Simulation summary

r2SCAN+rVV10 predicts that La2Ni4GeSi3 [P-4m2] has a DOS near E_F (about ±0.4 eV) of 0.597 states/eV per atom.
DFT-r2SCAN gives antimony-site tellurium (TeSb) in ordered Ga0.5Al0.5Sb [C222] (with 16.7% tellurium) an a of 3.295 Å, a length of lattice vector b of 7.611 Å, a c of 7.692 Å, a mean dopant–neighbour distance over the 6 closest atoms of 3.088 Å and a relative change in mean atomic volume of 2.713 %.
PET-MAD-S 1.6 (machine-learned potential) predicts that the (110) TiRuRhZn surface [P4mm] (slab thickness = 8.6 Å) has a γ_surf of 2.2 J/m².
DFT-PBEsol gives Ag substituting for Ru in Nb6RuAu [Pm-3] (1 in 4) a DOS near E_F (about ±0.4 eV) of 0.925 states/eV per atom.
SevenNet-0 (machine-learned potential) gives Sc2Cr2CSi2 [C2/m] an enthalpy of formation of -0.6 eV/atom.
DFT-r2SCAN predicts that a neutral Y vacancy in YTaN2O [Pmc21] (40-atom cell, from the pure elements) has a formation enthalpy of 10.0 eV.
vdW-DF2 gives the (11-20) IrRhNi2Al4 surface [R-3m] (slab thickness = 8.3 Å) a DOS near E_F (about ±0.2 eV) of 0.424 states/eV per atom.
WC gives rutile VO2 a total magnetic moment per atom of 0.3 μ_B/atom.
r2SCAN+D3(BJ) predicts that PdSnSe4 [P2/m] has an average interlayer distance d of 5.588 Å.
SOGGA gives ScPdGa [Pnma] a calculated VBM–CBM gap of 0.0 eV.
optB86b-vdW gives a neutral Si vacancy (5-fold site) in BaFeSi3 [I4mm] (25-atom cell, from the pure elements) (remark: doubtful: it includes the strain energy of another functional's geometry) a formation enthalpy of 0.9 eV.
DD-r2SCANH predicts that antimony-site germanium (GeSb) in trigonal Cs3Sb2Cl9 [P-3m1] (1/4 substitution) (remark: doubtful) has a total magnetic moment per cell of 0.500 μ_B and a maximum spin magnetic moment on a single atom of 0.162 μ_B.
DFT-HSE06 gives oxygen-site fluorine (FO) (4-fold site) in RbScSe2O6 [P63mc] (1/24 substitution) (remark: doubtful) a maximum spin magnetic moment on a single atom of 0.200 μ_B.
r2SCAN+rVV10 predicts that copper-site zinc (ZnCu) in L12 AuCu3 [Pm-3m] (1/24 substitution) has a DOS near E_F (about ±0.4 eV) of 0.289 states/eV per atom.
HISS gives the (11-20) SrCuGe surface [P63/mmc] (slab thickness = 4.1 Å) (remark: doubtful: it includes the strain energy of another functional's geometry) a γ_surf of 0.9 J/m².
DFT-PBEsol gives the (110) surface of Hf5CN4 [I4/mmm] (9.0 Å film) an electron work function of 2.4 eV.
PET-OMat-S (machine-learned potential) gives the (110) Zr2MnCu surface [P4/mmm] (slab thickness = 6.8 Å) a γ_surf of 1.7 J/m².
DFT-r2SCAN predicts that the (110) Tl2S2Te surface [Cmc21] (slab thickness = 17.8 Å) has a mean nearest-neighbor separation of 2.690 Å, a film thickness measured between the outermost atomic centers of 18.36 Å and a smallest interatomic separation of 2.387 Å.
DFT-HSE06 predicts that the (010) surface of V4W5 [C2/m] (6.5 Å film) has an electron work function of 5.0 eV.
DFT-PBEsol predicts that the (11-20) Ir3Pt surface [R-3m] (slab thickness = 5.5 Å) has a γ_surf of 3.1 J/m².
DFT-r2SCAN predicts that SrAl [P63/mmc] has an enthalpy of formation of -0.2 eV/atom.
r2SCAN+SOC gives a neutral Ga interstitial in In2Ga2STe5 [Cm] (30-atom cell, from the pure elements) (remark: doubtful: it includes the strain energy of another functional's geometry) a formation enthalpy of 1.1 eV.
DFT-r2SCAN gives silicon-site gallium (GaSi) in La3CuSiS7 [P63] (1/4 substitution) an energy of substitution of 1.2 eV.
DFT-r2SCAN gives the (11-20) PdAuIn surface [R-3m] (slab thickness = 4.4 Å) a DOS near E_F (about ±0.2 eV) of 0.525 states/eV per atom.
DFT-PBEsol gives Mg5Rh6Sn [Cmmm] a volume per atom of 15 A^3/atom.
mBEEF gives the (11-20) CaPdZnGa surface [R3m] (slab thickness = 4.3 Å) an electron work function of 3.9 eV.
PET-OMat-S (machine-learned potential) gives neutral interstitial copper (Cu(i)) in MgZn4S3Te2 [Cm] (relative to the pure elements, supercell of 30 atoms) a formation enthalpy of 1.2 eV.
DFT-HSE06 gives gallium-site niobium (NbGa) in Ga2Te5 [I4/m] (with 12.5% niobium) a calculated width of the largest electronic gap close to E_F of 0.912 eV, a calculated energy gap between occupied and unoccupied states of 0.912 eV, a total magnetic moment per cell of 2 μ_B and a maximum spin magnetic moment on a single atom of 1.439 μ_B. When Ga2Te5 (I4/m) is measured, the smallest direct gap is 1.36 eV (film, optical absorption corrected for scattering).
optB88-vdW gives tantalum-site platinum (PtTa) (site 1 of 3) in TaSe2 [P-6m2] (1/16 substitution) (remark: doubtful: the cells may differ in a second way, such as a distortion that only some of them made, so their differences needn't come from the stated change) a DOS near E_F (about ±0.4 eV) of 0.534 states/eV per atom.
SCAN+rVV10 gives the (100) surface of LaIrGa3 [I4mm] (8.6 Å film) (remark: doubtful) a DOS near E_F (about ±0.2 eV) of 0.513 states/eV per atom.
SCAN+rVV10 predicts that tantalum-site molybdenum (MoTa) in TiTaNbRh [F-43m] (1/8 substitution) has a DOS near E_F (about ±0.4 eV) of 0.815 states/eV per atom.
DFT-HSE06 predicts that tin-site silicon (SiSn) (site 2 of 2) in SnF3 [Fm-3m] (1/8 substitution) has a calculated width of the largest electronic gap close to E_F of 3.194 eV and a calculated energy gap between occupied and unoccupied states of 3.194 eV.